HfMoTe4 (P2) by SCAN+rVV10 -> volume 27.6 Å3/atom
W3Cr (Fm-3m) by OFR2 -> formation enthalpy 0.07 eV atom⁻¹
La3RuZn2 (P4/mmm), (001)-plane biaxial strain: -2.4%, cell clamped out of plane by HISS (remark: without LO-TO splitting) -> highest phonon wavenumber at q = 0 (without LO–TO splitting) 150 cm-1
Pb2Cd2SSe3 (Pm) by DFT (LDA) (remark: doubtful: it includes the strain energy of another functional's geometry) -> formation enthalpy -0.51 eV atom⁻¹
CdPdAu6 (I4/mmm) by DFT-r2SCAN (remark: without LO-TO splitting) -> highest phonon wavenumber at q = 0 (without LO–TO splitting) 155 cm-1
PtAlO4 (Cmmm) by HSEsol -> DOS near E_F (about ±0.2 eV) 0.320 states/eV per atom
InAl4Sb4P (Cm) by r2SCAN+SOC -> formation enthalpy -0.31 eV atom⁻¹
BaRaSe2 (Pmmn), 2/2 SL by GAM -> calculated E_gap 2.22 eV
CaBi2S3O (Cm) by DFT (LDA) -> volume 23.8 Å3/atom
MgZnSSe (R3m) by DFT-HSE06 -> calculated E_gap 2.74 eV
PbCd4SeTe4 (R3m) by r2SCAN50 -> calculated E_gap 3.27 eV
Hf2TaTiN2 (Amm2) by DFT-PBEsol -> DOS near E_F (about ±0.2 eV) 0.407 states/eV per atom, isotropically averaged Drude plasma energy 3.896 eV, ρ_0λ averaged over transport directions 14.76 10⁻¹⁶ Ω m²
TiCoPtGa (I-4m2), under 4 GPa by DFT-r2SCAN -> unit-cell edge length a 3.855 Å, unit-cell edge length c 7.155 Å, D_calc 11.61 g cm⁻³, mean NN distance 2.630 Å, shortest Ga–neighbor distance in the first coordination shell 2.630 Å, maximum first-shell Ga–neighbour separation r_max 2.726 Å
Sn3Pb2Si3 (P3m1) by DFT-HSE06 -> elastic stiffness constant C44 26.63 GPa, VRH Poisson's ratio 0.240, v_L (polycrystal) 3.967 km s⁻¹, v_t (polycrystal) 2.321 km s⁻¹, Debye temperature from elastic wave velocities 245.8 K
TiTaCoAl5 (P4/mmm) by DFT-HSE06 (remark: not the ground state) -> B_0 125 GPa
Li2CdSnBr6 (R3), -0.75% biaxial strain in the (10-10) plane by DFT-HSE06 -> unit-cell edge length c 19.21 Å, D_calc 4.343 g cm⁻³, mean NN distance 2.728 Å, shortest Cd–neighbor distance in the first coordination shell 2.755 Å, maximum first-shell Cd–neighbour separation r_max 2.845 Å, ε_zz (z normal to the (10-10) plane) 0.734 %
W8NbMo (P-1), -4.5% (001) biaxial strain by DFT-PBEsol -> volume 15.0 Å3/atom
Al2NP (R3m), in the Ga2NP lattice by DFT-r2SCAN -> mean NN distance 2.060 Å, mean distance between the Al site and its first-shell neighbors 2.148 Å
Ta3WMo2 (P4/mmm) by EAM (force field) -> elastic stiffness constant C44 105.2 GPa, VRH Poisson's ratio 0.320, v_L (polycrystal) 4.785 km s⁻¹, v_t (polycrystal) 2.461 km s⁻¹, Debye temperature from elastic wave velocities 320.7 K
Au3SF2 (Immm), uniaxial strain ε = +0.8% along [100] by HSE06+D3(BJ) -> volume 16.5 Å3/atom
CsCl-type LiPd by DFT-PBEsol -> volume 12.7 Å3/atom; vs lab value: volume 13.19 Å³/atom (diffraction)
Sn3MoS6Se2 (P3m1) by mBEEF -> DOS near E_F (about ±0.4 eV) 0.204 states/eV per atom
AgPt3Cu2Al2 (Fmmm) by DFT-PBEsol -> formation enthalpy -0.55 eV atom⁻¹
VCr3Se3S3 (P1) by DFT-r2SCAN (remark: not the ground state) -> volume 19.0 Å3/atom